DFT-LDA gives CoAg in P-6m2, #187 (remark: doubtful: it includes the strain energy of another functional's geometry) a ΔH_f of 0.5 eV per atom.
PBE+D3 predicts that ordered Al₀.₂₅Ga₀.₇₅N in Cm, #8 (Cm ordered phase, 46% dissimilar pairs) (remark: doubtful: it includes the strain energy of another functional's geometry) has an E − E(Cm order, 42% unlike pairs) of -1.582 meV atom⁻¹.
MS2 gives TiTaSi2 in Immm (+3% biaxial strain in the (010) plane) a density of states within about 0.2 eV of the Fermi energy of 0.534 states/eV per atom and an average Fermi velocity of 5.419 10⁵ m/s.
DFT (PBEsol) gives Al8C3Ge3 in C2/m a density of states within about 0.4 eV of the Fermi energy of 0.227 states/eV per atom.
DFT-LDA predicts that Fe₂CO in R-3m, #166 has a volume of 8 Å³ per atom.
MACE-MPA-0 (machine-learned potential) predicts that AgGaAsCl in I2₁2₁2₁, #24 has a volume of 27 Å³ per atom.
DFT-LDA gives monoclinic Ni₄B₃ (-2% (001) biaxial strain) an a-axis lattice constant of 6.136 Å, a b-axis lattice constant of 4.693 Å, a lattice constant c of 7.849 Å, a density of 8.013 g/cm³, an average nearest-neighbour interatomic distance of 1.948 Å and a smallest first-neighbour distance of nickel of 2.019 Å. Experiment gives Ni4B3 (C2/c) a = 6.428, b = 4.88, c = 7.819 Å (crystal structure refinement, on the paper's own axes). Experiment gives unstrained Ni4B3 (monoclinic, C2/c) a density of 7.43 g/cm³ (theoretical density from lattice).
PBE+D3(BJ) gives Bi4Sb2Te5Se in P3m1 (+1% biaxial strain in the (0001) plane) an out-of-plane strain ε_⊥ for the (0001) orientation of -1.131 %.
GFN1-xTB (tight binding) predicts that fluorite-type CoSi2 in Fm-3m (-3% uniaxial strain along [111], other dimensions held) has a lowest Γ-point phonon frequency excluding acoustic modes (imaginary reported as negative) of 337.6 1/cm.
PET-MAD-S 1.6 (machine-learned potential) predicts that cesium peroxide in Immm, #71 (under an applied pressure of 4 GPa) (remark: without LO-TO splitting) has a top zone-centre optical mode of 863 1/cm. Experiment gives CsO (Immm) at ambient pressure a highest zone-centre phonon of 742 cm⁻¹ (by Raman scattering).
TPSS gives MgPt in P2₁3, #198 a calculated bandgap energy of 0.0 eV.
DFT (PBE) predicts that B2NP in P3m1 has a volume of 9 Å³ per atom.
DFT (PBEsol) predicts that YbH2 in Pnma has a volume of 11 Å³ per atom. Measurements on it find a volume of 11.78 Å³/atom (diffraction).
r2SCAN+rVV10 gives a 2D sheet of titanium dibromide (uniaxially strained by +1.2% along a shortest lattice vector) (remark: doubtful: the gap is so narrow that the bands may be inverted) a harmonic average of the effective mass of holes over crystal directions of 2.161 m_0.
DFT (PBEsol) gives Ba₂ZrSnO₆ in Fm-3m, #225 (remark: doubtful) a lowest Γ-point phonon frequency excluding acoustic modes (imaginary reported as negative) of 17.61 1/cm.
revPBE predicts that ordered MnZr₀.₅Ti₀.₅O₃ in R3, #146 (+0.75% (0001) biaxial strain) has a calculated bandgap energy of 1.2 eV.
DFT (PBE) gives Ga₃AlIn₂N₆ in P31m, #157 a harmonic average of the effective mass of holes over crystal directions of 0.397 m_0.
LAK gives MnFe2CoGe2 in P3m1 a magnetization M of 1.3 μ_B/atom.
PET-OMat-S (machine-learned potential) predicts that ZnV₂O₄ in I4₁/amd, #141 (remark: doubtful) has a Hill-averaged shear modulus G_H of 58.19 GPa, a VRH Young's modulus of 156.2 GPa, a Poisson's ratio (Voigt–Reuss–Hill average) of 0.342, a longitudinal wave speed c_L in a polycrystal of 7.054 km s⁻¹, a transverse wave speed c_T in a polycrystalline solid of 3.454 km s⁻¹ and a Θ_D (elastic) of 515.5 K.
DFT-LDA gives BiAsSTe₂ in R3m, #160 a bulk elastic modulus of 41 GPa.
MACE-MPA-0 (machine-learned potential) gives silicon carbide in F-43m, #216 (in the unit cell of GeC) a Hill-averaged shear modulus G_H of 129.8 GPa, a VRH Young's modulus of 270.8 GPa, a C11 of 224.9 GPa, a C12 of 35.85 GPa, a C44 of 160.4 GPa and a Poisson's ratio (Voigt–Reuss–Hill average) of 0.043. In experiments on unstrained SiC (3C, F-43m), the Young's modulus is 410 GPa (polycrystal). In experiments on unstrained SiC (F-43m), the C44 is 236 GPa. In experiments on unstrained SiC (cubic, F-43m), the C11 is 390 GPa. In experiments on unstrained SiC (β, F-43m), the shear modulus is 186 GPa, the C12 is 142 GPa (single crystal, 298 K) and the Poisson's ratio is 0.19.
MS2 predicts that cubic hafnium oxide in Fm-3m, #225 has a volume of 11 Å³ per atom. Experimentally, it has a volume of 11.15 Å³/atom (diffraction).
rSCAN predicts that TaWC₂ in Pmm2, #25 (-1% (001) biaxial strain) has a density of states within about 0.2 eV of the Fermi energy of 0.588 states/eV per atom and an average Fermi velocity of 3.766 10⁵ m/s.
HSE06@PBE gives InAl₂PAs₂ in Imm2, #44 (+2.4% (010) biaxial strain) a calculated minimum vertical band gap of 1.626 eV.
HSE06@PBE gives lanthanum yttrium oxide in P3m1, #156 (-1.5% biaxial strain in (10-10), no Poisson relaxation) a calculated minimum vertical band gap of 6.217 eV.
PBE+D3(BJ) gives CuHFCl in R3m (-1% biaxial strain in the (0001) plane) a total energy per atom referenced to zero strain of 0.999 meV atom⁻¹ and a mean in-plane normal stress in the tension-positive convention of -0.923 GPa.
HSE06 hybrid DFT gives gallium nitride in P6₃/mmc, #194 (under an applied pressure of 10 GPa) a calculated bandgap energy of 3.2 eV. Measurements on GaN (P63mc) at ambient pressure find a band gap of 3.36 eV (300 K, direct).
DFT (PBE) gives ordered Ga₀.₂₅Al₀.₇₅P₀.₂₅As₀.₇₅ in R3m, #160 (-1% (0001) biaxial strain) an out-of-plane strain ε_⊥ for the (0001) orientation of 0.484 %.
rSCAN gives SbBiO₄ in Cmcm, #63 a volume of 14 Å³ per atom. Measurements on SbBiO4 (C2/c) find a volume of 12.86 Å³/atom (293 K, diffraction).
DFT (PBEsol) gives 1T-LiTiS2 in P-3m1 a density of states within about 0.4 eV of the Fermi energy of 0.457 states/eV per atom.
PBEsol+D3(BJ) gives ordered GaSe₀.₇₅S₀.₂₅ in P3m1, #156 (remark: doubtful: it includes the strain energy of another functional's geometry) a ΔH_f of -0.6 eV per atom.
SCAN predicts that wurtz-stannite AgCd₂GaS₄ (remark: doubtful: the cell isn't fully relaxed) has a calculated bandgap energy of 1.5 eV. Experimentally, it has a band gap of 2.15 eV (300 K).